Task: estimate the DFT-PBEsol result for C1 N2 Ta3 (Amm2, #38) ((010)-plane biaxial strain: +0.5%).
Answer: longest N bond length in the first coordination shell 2.177 angstrom and (010) out-of-plane strain -0.344 %

Task: estimate the HSE06@PBE result for willemite-II trisilicon tetranitride (I$\bar{4}$3d, #220).
Answer: calculated smallest valence-to-conduction band gap at the same k-point 5.703 eV
In the lab, Si3N4 (cubic spinel, Fd-3m) shows a band gap of 4.8 eV (powder, soft X-ray absorption and emission spectroscopy).